KCdGeAs2 (P-1): theory against experiment

Volume
- calculated, r2SCAN+rVV10: 25.93 Å³/atom
- calculated, r2SCAN: 26.74 Å³/atom
- expt.: 26.13 Å³/atom (173 K, diffraction)